DFT results

formula; space group; case; measured; functional; remark; result
LaNbO6Sn2; #225; -; -; PBE; -; harmonic average of the effective mass of holes over crystal directions 0.456 m0
Br2ClK3; #156; P3m1 order with 12% unlike pairs; -; PET-OMAD-S (machine-learned potential); -; total energy with respect to the P-6m2 configuration with 38% unlike-atom pairs 0.818 meV per atom
rock-salt BaTe; -; +1.2% uniaxial strain along [001]; -; GW (G0W0 from PBE); -; calculated lowest direct bandgap 3.046 eV
ordered InAs0.75Sb0.25; #38; -; -; PBEsol; doubtful: it includes the strain energy of another functional's geometry; E_form -0.14 eV/atom
AlCu2InO4; #12; +1% biaxial strain in the (001) plane, other dimensions held; -; PBEsol; without LO-TO splitting; ω_max(Γ) 680 cm^-1
RuO4; C2/c; +1.5% biaxial strain in the (100) plane; -; LDA; doubtful: the result may have an error that comes from the set-up or the analysis; electron effective mass m* 1.82 m0
ordered Ta0.6Nb0.4Ru; #123; -2% biaxial strain in the (110) plane; -; PBEsol; -; "unit-cell edge length a 3.034 Å; lattice parameter c 16.62 Å; ρ 13.41 g/cm³; ⟨dNN⟩ 2.649 Å; minimum first-shell coordination distance d_min of Ru 2.619 Å; longest center-to-vertex distance in the Ru coordination polyhedron 3.182 Å"
Ti2NbN3; Immm; -0.75% uniaxial strain along [100]; -; PBE; -; "longest center-to-vertex distance in the Ti coordination polyhedron 2.159 Å; mean transverse strain ε_trans 0.214 %"
Fe2Ni2Pt; #8; -; -; MACE-MPA-0 (machine-learned potential); -; E_form -0.07 eV/atom
Se2Ti; -; ultrathin sheet; -; PBEsol; -; workfunction 5.34 eV
ordered Ga0.5Al0.5Sb; #156; -; -; PET-OMAD-S (machine-learned potential); -; E_form -0.12 eV/atom
Co2NiW3; #164; -; -; PBE; -; DOS near EF (about ±0.2 eV) 0.948 states/eV per atom
GeInNaS4; #173; at 2 GPa; -; LDA; -; electron effective mass m* 0.17 m0
Co3HgC; Pm-3m; -; -; PW91; -; magnetic moment 0.25 Bohr magnetons per atom
hcp Nb; -; -; -; LDA; -; "DOS near EF (about ±0.2 eV) 1.331 states/eV per atom; energy relative to bcc 314.3 meV per atom"
Ge2I3S2Sb; #63; -; -; rev-vdW-DF2; -; mean atomic volume 28.0 Å³/atom
Sb2Te3; R-3m; -0.5% biaxial strain in the (0001) plane; unstrained Sb2Te3 (R-3m): volume = 31.97 Å³/atom (302 K, diffraction); CHGNet 0.3.0+D3(BJ) (machine-learned potential); -; mean atomic volume 31.6 Å³/atom
1T-S2V; -; on the lattice of TaS2; -; vdW-DF-C09; -; "mean Fermi speed 2.182 10⁵ m/s; maximum local spin moment 0.828 Bohr magnetons"
GeO4Ti; #216; -; -; PBE; without LO-TO splitting; ω_max(Γ) 994 cm^-1
NbO6Sr2Ti; #123; -; -; MACE-MPA-0 (machine-learned potential); -; mean atomic volume 13.0 Å³/atom
FeMnPd6; #123; -; -; RPBE; -; mean atomic volume 15.3 Å³/atom
Co2NiSi6; #164; -1.2% biaxial strain in the (0001) plane; -; GFN1-xTB (tight binding); -; min. optical phonon freq. at Γ (imag. as negative) 49.68 cm^-1
WC-type NTa; -; -; -; PBEsol; -; min. optical phonon freq. at Γ (imag. as negative) 532.4 cm^-1
AgIn; #221; -; -; vdW-DF-C09; -; "DOS near EF (about ±0.2 eV) 0.387 states/eV per atom; mean Fermi speed 12.08 10⁵ m/s; single-crystal elastic constant C11 64.07 GPa; single-crystal elastic constant C12 79.44 GPa; single-crystal elastic constant C44 8.85 GPa"